First-principles data

Formula & Space group & Case & Method & Remark & Calculated E_gap [eV] & experiment \\
\hline
W4Nb2C3N3 & P3m1, trigonal & - & HSE & - & 0.0 & - \\
Ga7P3As3Sb & Imm2, orthorhombic & - & TM & - & 0.8 & - \\
NbTiSb & P4/nmm, tetragonal & - & HSE & - & 0.0 & - \\
V8CrMo3 & C2/m & +1.5% biaxial strain in the (100) plane, other dimensions held & SCAN+rVV10 & - & 0.0 & - \\
gallium trichloride & P-1, triclinic & - & HSE06+D3 & - & 5.8 & - \\
Y3PdIn5 & P-62m & - & HISS & - & 0.0 & - \\
In2RuYb & Cmcm, orthorhombic & in the YbNiIn2 lattice & HSE & - & 0.0 & - \\
TiAl3N4 & Pm-3m & on the lattice of Al3InN4 & TASK & - & 0.0 & - \\
Ga4TeSe5 & C2, monoclinic & in the Sc4TeSe5 lattice & LDA & - & 0.0 & - \\
Cd3S2Te & Immm, orthorhombic & - & GGA-PBEsol & - & 0.0 & - \\
PbTlBr3 & Pnma, orthorhombic & - & HSE & - & 3.2 & - \\
AlGaCu2O4 & P-3m1, trigonal & ε_biax = +0.8% in the (0001) plane & GGA-PBEsol & - & 1.3 & unstrained CuAl0.5Ga0.5O2 (alloy, R-3m): band gap = 2.84 eV (optical absorption) \\
Ni3Pt4Cu & P4/mmm & at 5 GPa & HSE & - & 0.0 & - \\
ScBiO4 & Cmmm & at 4 GPa & HSE & - & 2.1 & - \\
AlInSc3N5 & R3m, rhombohedral & - & HSEsol & - & 1.9 & - \\
Pb6Sn3Si5 & R3m, rhombohedral & - & revTPSS & - & 0.0 & - \\
ScLuSi & I4/mmm, tetragonal & ε_biax = -2% in the (001) plane & LAK & - & 0.0 & - \\
Hf3Ti3CoSb2 & P-62m & - & HSE & - & 0.0 & - \\
Sn2Al2AgLiSe8 & Imm2, orthorhombic & - & TASK & - & 0.7 & - \\
TiZrTe4 & P2/m, monoclinic & ε_biax = -2.4% in the (100) plane & HSE06+D3(BJ) & - & 0.0 & - \\
ZnPb5S3Te3 & P3m1, trigonal & in the Pb5CdS3Te3 lattice & HSE & - & 1.1 & - \\
SnCdCu2S2Se2 & Fmm2, orthorhombic & - & GW (G0W0@r2SCAN) & - & 0.4 & - \\
Au5Mn & Amm2, orthorhombic & - & r²SCAN & not the ground state & 0.0 & - \\
PbIn2SnO6 & R-3 & - & GGA-PBEsol & - & 1.7 & - \\